{"formula": "ordered CuIn₀.₅Al₀.₅S₂", "sg": "I4̄", "xc": "HSE06+D3", "net spin moment [Bohr magnetons per atom]": 0.00}
{"formula": "In1 Ir1 Lu2", "sg": "Fm3̄m", "xc": "r2SCAN+rVV10", "remark": "with most of the surface rearranged", "weighted surface energy of the Wulff shape [J/m²]": 1.29, "flatness of the equilibrium crystal habit": 1, "Wulff shape elongation": 1, "sphericity (Wulff construction)": 0.98, "E_f of a 5 nm nanoparticle [eV/atom]": -0.479}
{"formula": "As10 Si7 Sr1", "sg": "P1", "xc": "a fit to the RPA's screening (on r2SCAN's bands)", "inverse screening length [Å⁻¹]": 1.21}
{"formula": "ordered Hf₀.₅Zr₀.₅O₂", "sg": "P2₁/c", "xc": "DFT-HSE06", "computed band gap [eV]": 5.42}
{"formula": "HfTi4N4", "sg": "I4/m", "case": "interstitial O", "xc": "DFT-r2SCAN", "remark": "with one N atom pushed out of its site, with the framework broken", "interstitial oxygen binding energy [eV]": 4.88}
{"formula": "K2Mg2Si2O7", "sg": "P-31m", "xc": "DFT-r2SCAN", "ΔE_f [eV/atom]": -2.82}
{"formula": "orthorhombic perovskite calcium zirconate", "xc": "DFT-HSE06", "computed lowest direct bandgap [eV]": 5.68, "mass per unit volume [g cm⁻³]": 4.64, "energy above the lowest-energy combination of other phases [meV per atom]": -20, "experiment": "density = 4.621 g/cm³ (perovskite type, X-ray cell volume)"}
{"formula": "Ba1 Ir1 Zn3 (101)", "sg": "Imma", "xc": "r2SCAN+rVV10", "surface energy per unit area [J/m²]": 1.05}
{"formula": "As1 C3 Si28", "sg": "I4̄3m", "xc": "B3LYP", "net spin moment [Bohr magnetons per atom]": 0.00}
{"formula": "Na1 O4 (102̄)", "sg": "P2/m", "xc": "DFT-r2SCAN", "surface energy per unit area [J/m²]": 0.30}
{"formula": "Al4 Cu8 In4 O1 Te15", "sg": "P1", "xc": "HSEsol", "average volume per atom [Å³ per atom]": 27.3}
{"formula": "magnesium dimolybdate", "sg": "P2₁/c", "xc": "DFT-HSE06", "ΔE_f [eV/atom]": -2.16}
{"formula": "Ge1 Pd4 Sb1", "sg": "Pnma", "xc": "DFT-r2SCAN", "bulk modulus B_0 [GPa]": 140}
{"formula": "Bi1 O3 Y1", "sg": "R3c", "case": "Y interstitial (Yᵢ)", "xc": "the study of a defect (r2SCAN, against HSE06's band edges)", "defect formation energy E_f (E_F at midgap, most favorable chemical potentials) [eV]": 3.93, "interstitial E_f at E_F = E_g/2 (elemental chemical potential) [eV]": -2.44}
{"formula": "lithium cuprate", "sg": "Immm", "xc": "r2SCAN+U", "net spin moment [Bohr magnetons per atom]": 0.00, "experiment": "saturation moment per atom = 0.198 μB (single crystal, in a saturating field, 1.45 K, pulsed-field magnetization to 60 T)"}
{"formula": "sodium stannate", "sg": "C2/c", "xc": "DFT-HSE06", "computed band gap [eV]": 4.40, "experiment": "band gap = 4.2 eV (powder, diffuse reflectance at room temperature)"}
{"formula": "copper magnesium tin selenide (123)", "sg": "I4̄", "xc": "r2SCAN+rVV10", "remark": "may be polar", "surface energy per unit area [J/m²]": 0.62}
{"formula": "chalcopyrite lithium indium telluride", "sg": "I4̄2d", "xc": "r2SCAN+rVV10", "donor level depth E_C − E_D (hydrogenic model) [meV]": 43.1, "orbit radius of a donor electron in the hydrogenic model [Å]": 18.6, "effective static dielectric constant seen by a point charge": 9.1}
{"formula": "Sb1 Sc5 Te4", "sg": "I4/m", "xc": "RPBE", "remark": "−0.16 eV on another face", "DFT-RPBE adsorption energy E_ads of N [eV]": 0.08}
{"formula": "Hf3 In1 N2", "sg": "P6₃/mmc", "xc": "DFT-PBEsol", "average volume per atom [Å³ per atom]": 14.7}
{"formula": "Cd5Se4S", "sg": "P3m1", "case": "P on S's site", "xc": "r2SCAN+rVV10, against HSE06's band edges", "position of the defect's donor level below E_CBM [eV]": 1.51, "E_A − E_V [eV]": 0.43, "depth of the deepest CTL from the closest band edge [eV]": 0.43, "defect luminescence band maximum [eV]": 0.91, "classical capture barrier [eV]": 0.91}
{"formula": "Au1 Mg1 Zn1", "sg": "Cmcm", "xc": "r2SCAN+rVV10, for its lowest face", "surface formation energy per unit area [J/m²]": 1.01, "Φ [eV]": 4.08}
{"formula": "Dy5 Zn3 (100)", "sg": "I4/mcm", "xc": "DFT-r2SCAN", "surface energy per unit area [J/m²]": 1.19}
{"formula": "fluorite-type cobalt disilicide", "sg": "Fm3̄m", "case": "Ga in an interstitial position (Gaᵢ)", "xc": "DFT-r2SCAN", "remark": "with one Co atom pushed out of its site", "relaxation volume Ω_rel of an interstitial gallium atom [Å^3]": 15.0}
{"formula": "α-pentatantalum trisilicide (102)", "xc": "DFT-r2SCAN", "surface energy per unit area [J/m²]": 2.69}
{"formula": "H1 N5 Sc6", "sg": "C2/m", "xc": "DFT-r2SCAN", "bulk modulus B_0 [GPa]": 177}
{"formula": "columbite-type zinc metavanadate", "xc": "DFT-r2SCAN", "ΔG(*OH) [eV]": 2.19, "free energy change from *OH to *O [eV]": 2.42, "absolute deviation of the OH* → O* reaction free energy from 1.6 eV [eV]": 0.82}
{"formula": "aluminum tantalate", "sg": "Pbcn", "xc": "DFT-HSE06", "computed lowest direct bandgap [eV]": 5.03, "computed energy gap including spin-orbit interaction [eV]": 4.98}
{"formula": "O2 Sc1 Tl1", "sg": "Pmmn", "xc": "G0W0 from r2SCAN", "bandgap calculated with G0W0 [eV]": 1.43}
{"formula": "Mn2 Ru1 Sn3", "sg": "Cmmm", "xc": "DFT-r2SCAN", "net spin moment [Bohr magnetons per atom]": 0.00}
{"formula": "B1 Cu2 Ga1 S4", "sg": "I4̄", "xc": "DFT-HSE06", "computed band gap [eV]": 3.08}
{"formula": "Nb3 Ni1 Si3", "sg": "C2/m", "xc": "DFT-r2SCAN", "net spin moment [Bohr magnetons per atom]": 0.00}